Computed values

Within r2SCAN, tetragonal Ag1 Al1 S2 in P-4m2, no. 115 is found to have a D$_{calc}$ of 3.90 g/cm^3, an E$_{compound}$ − E$_{competing}$ phases of 38 meV atom⁻¹ and a cohesive energy of 3.97 eV/atom. When Ag1 Al1 S2 (chalcopyrite, I-42d) is measured, the density is 3.94 g/cm³.
monoclinic Al1 O5 Sr2 Y1 in P2$_1$/c, no. 14 was studied in r2SCAN, where its V/N equals 14.1 Å3/atom.
Within r2SCAN+rVV10, trigonal Mn1 Sc1 Se12 Ti4 in P-31m, no. 162 (element: Mg) is found to have a Mg intercalation capacity of 42 mAh/g.
Within r2SCAN+rVV10, orthorhombic Nb2 O7 Ru1 in P2$_1$2$_1$2, no. 18 is found to have a net magnetization of 0.00 μB/atom.
orthorhombic As2 Ge1 Pd1 in Pmc2$_1$, no. 26 was studied in r2SCAN+rVV10, where its net magnetization equals 0.00 μB/atom.
Within r2SCAN, monoclinic Al1 Co1 Ga1 in Cc, no. 9 is found to have a ΔH$_f$ of -0.20 eV/atom.
Within r2SCAN+rVV10, trigonal Bi1 I1 S1 in P3m1, no. 156 is found to have a D$_{calc}$ of 6.21 g/cm^3, an E$_{compound}$ − E$_{competing}$ phases of 43 meV atom⁻¹ and a cohesive energy of 2.79 eV/atom. Experimentally, Bi1 I1 S1 (paraelectric phase I, Pnma) has a density of 6.75 g/cm³ (X-ray density).
Within r2SCAN, orthorhombic C2 Ni1 W2 in Imm2, no. 44 is found to have a ΔH$_f$ of 0.11 eV/atom.
Within r2SCAN+rVV10, monoclinic Ir2 O1 S3 in Cm, no. 8 is found to have a ΔH$_f$ of -0.56 eV/atom.
Within r2SCAN, tetragonal Ge5 Si1 Sn1 in I-4, no. 82 is found to have a ΔH$_f$ of 0.03 eV/atom.
Within r2SCAN+U, monoclinic Cu2 Ge3 O8 in C2/m, no. 12 is found to have a highest magnetic moment on any atom of 0.73 μ_B, a J$_s$ of 0.00 T and an energy change from FM to the most stable non-FM ordering of -3 meV per magnetic atom.
Within r2SCAN+rVV10, triclinic Cu1 Mo1 S2 in P-1, no. 2 is found to have a V/N of 15.7 Å3/atom.
Within r2SCAN+rVV10, orthorhombic Bi2 Hf1 Mn1 S6 in Pbcn, no. 60 is found to have a ΔH$_f$ of -0.97 eV/atom.
Within r2SCAN, monoclinic In1 O5 Rh1 Ti1 in P2$_1$/c, no. 14 is found to have a ΔH$_f$ of -2.05 eV/atom.
Within r2SCAN+U, trigonal Cu3 Ni1 O6 in P-3m1, no. 164 is found to have a ΔH$_f$ of -0.67 eV/atom.
Zr3O2 in Amm2 was studied in r2SCAN, where its net magnetization equals 0.00 μB/atom.
cubic B1 O3 Y1 in Pm-3m, no. 221 was studied in r2SCAN, where its V/N equals 8.3 Å3/atom. As measured, B1 O3 Y1 (Cmcm) has a volume of 10.89 Å³/atom (diffraction).
Within r2SCAN, rhombohedral Ge1 V8 W1 in R-3m, no. 166 is found to have a shear modulus G of 64 GPa and a Young's modulus of 169 GPa.
Within r2SCAN, trigonal As1 I2 Rb1 Sr2 in P-3m1, no. 164 is found to have a V/N of 39.8 Å3/atom.
Within r2SCAN, the (102) surface of NiPd2Ag in P4/mmm is found to have a vacuum work function of 4.69 eV.
Within HSE06, tetragonal Al1 O4 Os1 in P-42$_1$m, no. 113 is found to have a calculated band-gap energy of 1.54 eV.
Sr3HfO5 in P4/nmm was studied in r2SCAN, where its calculated smallest valence-to-conduction band separation at the same k-point equals 2.63 eV.
SrCuScF6 in C2/m was studied in r2SCAN, where its ΔH$_f$ equals -3.55 eV/atom.
orthorhombic O4 Si1 V2 in Fddd, no. 70 was studied in r2SCAN+U, where its D$_{calc}$ equals 4.23 g/cm^3 and its E$_{compound}$ − E$_{competing}$ phases equals 156 meV atom⁻¹.
Within r2SCAN+rVV10, TiRu2O7 in C2/c is found to have a net magnetization of 0.00 μB/atom.
Within r2SCAN, tetragonal Ba1 O4 S1 in I-42m, no. 121 is found to have a V/N of 16.6 Å3/atom. In experiments on Ba1 O4 S1 (Pnma), the volume is 14.44 Å³/atom (diffraction).
orthorhombic Ba1 Be1 I6 Na2 in Cmc2$_1$, no. 36 was studied in r2SCAN, where its net magnetization equals 0.00 μB/atom.
Within r2SCAN, orthorhombic Mn2 N5 Ti3 in Immm, no. 71 is found to have a highest magnetic moment on any atom of 3.37 μ_B, a J$_s$ of 0.00 T, an absolute value of the spin polarization at E$_F$ of 0.00 % and an energy change from FM to the most stable non-FM ordering of -25 meV per magnetic atom.
Within r2SCAN, hexagonal Hf3 O4 in P-6m2, no. 187 (remark: the magnetic order is undecided) is found to have a net magnetization of 0.25 μB/atom.
Within r2SCAN, Co2Ni2PdAs in Cmcm is found to have a net magnetization of 0.73 μB/atom.
Within r2SCAN, tetragonal Al1 Cu1 S2 in P-42m, no. 111 is found to have a shear modulus G of 22 GPa and a Young's modulus of 54 GPa.
monoclinic Cr1 Mn1 O3 in Cc, no. 9 was studied in r2SCAN+U, where its D$_{calc}$ equals 5.16 g/cm^3.